DFT results

Within DFT-PBEsol, rhombohedral bismuth gallium sulfide BiGaS3 [R3c] (0.5 GPa) is found to have a lattice constant a of 6.679 Å, a unit-cell parameter c of 16.82 Å and a calculated density of 5.749 g/cm3.

trigonal ordered WSe0.5Te1.5 [P-3m1] (1 GPa) was studied in PBE+D3(BJ), where its lattice constant a equals 3.420 Å, its unit-cell parameter c equals 26.67 Å, its calculated density equals 10.20 g/cm3, its avg. NN distance r_NN equals 2.656 Å, its minimum first-shell distance around Te equals 2.705 Å and its longest Te bond length in the first coordination shell equals 2.712 Å.

monoclinic Ge2BiSbS5 [Cm] (uniaxial strain ∥ [001]: -1%) was studied in DFT-r2SCAN, where its lattice constant a equals 12.33 Å, its length of lattice vector b equals 5.516 Å, its unit-cell parameter c equals 8.607 Å, its calculated density equals 4.737 g/cm3, its avg. NN distance r_NN equals 2.467 Å and its minimum first-shell distance around Ge equals 2.349 Å.

rhombohedral silver thioarsenite (Ag3AsS3) [R3c] was studied in DFT-PBEsol, where its lattice constant a equals 10.63 Å, its unit-cell parameter c equals 8.777 Å, its calculated density equals 5.737 g/cm3 and its avg. NN distance r_NN equals 2.349 Å. As measured, Ag3AsS3 (R3c) has a = 10.816, c = 8.695 Å (proustite, 299 K, X-ray diffraction) and a density of 5.57 g/cm³ (proustite, 298 K).

orthorhombic intermetallic TmMnCu5 [Pnma] was studied in DFT-PBE, where its lattice constant a equals 8.093 Å, its length of lattice vector b equals 4.967 Å and its unit-cell parameter c equals 10.20 Å.

Within r2SCAN+D3(BJ), orthorhombic gold bismuth fluoride AuBiF4 [Cmmm] (remark: doubtful) is found to have a lattice constant a of 7.334 Å and a unit-cell parameter c of 3.776 Å.

Within DFT-PBEsol, Ni2In3 [P-3m1] (+1.5% biaxial strain in the (11-20) plane) is found to have a lattice constant a of 4.378 Å, a unit-cell parameter c of 5.356 Å, a calculated density of 8.749 g/cm3, an avg. NN distance r_NN of 2.628 Å, a minimum first-shell distance around In of 2.614 Å and a longest In bond length in the first coordination shell of 3.186 Å. Experimentally, unstrained Ni2In3 (δ', D5_13, P-3m1) has a = 4.39, c = 5.3 Å.

Fe2P-type Pt2Ge [P-62m] (uniaxial strain ∥ [1-100]: +1.5%) was studied in DFT-PBEsol, where its lattice constant a equals 6.850 Å, its unit-cell parameter c equals 3.408 Å, its calculated density equals 16.82 g/cm3, its avg. NN distance r_NN equals 2.486 Å, its minimum first-shell distance around Pt equals 2.433 Å and its longest Pt bond length in the first coordination shell equals 2.883 Å. When unstrained Pt2Ge (Fe2P type, P-62m) is measured, a = 6.683, c = 3.527 Å.

CoNiGeSi [P21] (+1% uniaxial strain along [010]) was studied in DFT-PBEsol, where its lattice constant a equals 4.500 Å, its length of lattice vector b equals 4.543 Å, its unit-cell parameter c equals 4.508 Å, its calculated density equals 7.869 g/cm3, its avg. NN distance r_NN equals 2.349 Å and its minimum first-shell distance around Ge equals 2.364 Å.

hexagonal WMoSe2Te2 [P-6m2] was studied in PBE+D3(BJ), where its lattice constant a equals 3.388 Å, its unit-cell parameter c equals 13.21 Å, its calculated density equals 8.766 g/cm3, its avg. NN distance r_NN equals 2.630 Å, its minimum first-shell distance around W equals 2.709 Å and its longest W bond length in the first coordination shell equals 2.709 Å.

monoclinic cadmium mercury zinc selenide Cd2HgZnSe4 [Cm] (-1% (001) biaxial strain) was studied in DFT-PBE, where its lattice constant a equals 14.14 Å, its length of lattice vector b equals 4.259 Å, its unit-cell parameter c equals 7.542 Å, its calculated density equals 5.971 g/cm3, its avg. NN distance r_NN equals 2.578 Å and its minimum first-shell distance around Hg equals 2.696 Å.

Within DFT-PBEsol, monoclinic Ga3AlSbPAs2 [Pm] (-0.75% (001) biaxial strain) is found to have a lattice constant a of 5.665 Å, a length of lattice vector b of 4.018 Å, a unit-cell parameter c of 8.140 Å, a calculated density of 4.828 g/cm3, an avg. NN distance r_NN of 2.428 Å and a minimum first-shell distance around Al of 2.391 Å.

Ti2V2Si3Ge [Pm] was studied in DFT-r2SCAN, where its lattice constant a equals 4.907 Å, its length of lattice vector b equals 3.641 Å, its unit-cell parameter c equals 6.358 Å, its calculated density equals 5.184 g/cm3, its avg. NN distance r_NN equals 2.459 Å and its β (conventional cell) equals 91.42 deg.

Within DFT-PBEsol, a nanosheet of gallium(II) sulfide (GaS) is found to have a lattice constant a of 3.572 Å, an avg. NN distance r_NN of 2.331 Å, a thickness d from the bottommost to the topmost atom of 4.606 Å, a minimum first-shell distance around Ga of 2.331 Å and a longest Ga bond length in the first coordination shell of 2.433 Å.

tetragonal hafnium titanium vanadium nitride HfTiVN3 [I4mm] was studied in DFT-r2SCAN, where its lattice constant a equals 3.048 Å, its unit-cell parameter c equals 13.07 Å, its calculated density equals 8.736 g/cm3, its avg. NN distance r_NN equals 2.068 Å, its minimum first-shell distance around V equals 2.054 Å and its longest V bond length in the first coordination shell equals 2.310 Å.

A sheet of TiSnF8 was studied in DFT-PBE, where its lattice constant a equals 5.725 Å, its avg. NN distance r_NN equals 1.891 Å and its thickness d from the bottommost to the topmost atom equals 3.797 Å.

Within DFT-PBEsol, monoclinic platinum palladium silicide PtPdSi2 [P21/m] is found to have a lattice constant a of 5.542 Å, a length of lattice vector b of 3.562 Å, a unit-cell parameter c of 5.967 Å, a calculated density of 10.08 g/cm3, an avg. NN distance r_NN of 2.425 Å and a β (conventional cell) of 90.13 deg.

Within DFT-PBE, a nanosheet of BiSbTe3 is found to have a lattice constant a of 4.364 Å, a length of lattice vector b of 7.568 Å, an avg. NN distance r_NN of 3.060 Å and a thickness d from the bottommost to the topmost atom of 7.521 Å.

Within DFT-PBEsol, rhombohedral indium gallium aluminum arsenide In3GaAl3As7 [R3m] is found to have a lattice constant a of 4.137 Å, a unit-cell parameter c of 71.10 Å, a calculated density of 4.820 g/cm3 and an avg. NN distance r_NN of 2.507 Å.

monoclinic platinum mercury oxide PtHgO2 [P21/c] was studied in DFT-PBEsol, where its lattice constant a equals 5.007 Å, its length of lattice vector b equals 4.463 Å, its unit-cell parameter c equals 5.416 Å, its calculated density equals 11.93 g/cm3, its avg. NN distance r_NN equals 2.031 Å and its β (conventional cell) equals 100.5 deg.

trigonal CdZn2SSe2 [P3m1] (1 GPa) was studied in DFT-PBEsol, where its lattice constant a equals 4.004 Å, its unit-cell parameter c equals 9.836 Å, its calculated density equals 5.268 g/cm3, its avg. NN distance r_NN equals 2.397 Å, its minimum first-shell distance around S equals 2.301 Å and its longest S bond length in the first coordination shell equals 2.488 Å.

Within DFT-PBEsol, MoCr3 [Cmmm] (+3% uniaxial strain along [010]) is found to have a lattice constant a of 2.906 Å, a length of lattice vector b of 4.278 Å, a unit-cell parameter c of 8.011 Å, a calculated density of 8.401 g/cm3, an avg. NN distance r_NN of 2.427 Å and a minimum first-shell distance around Cr of 2.378 Å.

tetragonal intermetallic MoAl2 [I41/amd] was studied in DFT-PBE, where its lattice constant a equals 3.899 Å, its unit-cell parameter c equals 24.06 Å, its calculated density equals 5.443 g/cm3, its avg. NN distance r_NN equals 2.641 Å, its minimum first-shell distance around Mo equals 2.638 Å and its longest Mo bond length in the first coordination shell equals 3.107 Å.

Within DFT-PBE, filled skutterudite EuOs4Sb12 (uniaxial strain ∥ [111]: +2%) is found to have a lattice constant a of 9.457 Å, a calculated density of 9.326 g/cm3, an avg. NN distance r_NN of 2.707 Å, a minimum first-shell distance around Sb of 2.655 Å, a longest Sb bond length in the first coordination shell of 3.031 Å and a mean lateral strain ε_lat of -0.627 %. As measured, unstrained EuOs4Sb12 (Im-3) has a = 9.319 Å (X-ray diffraction).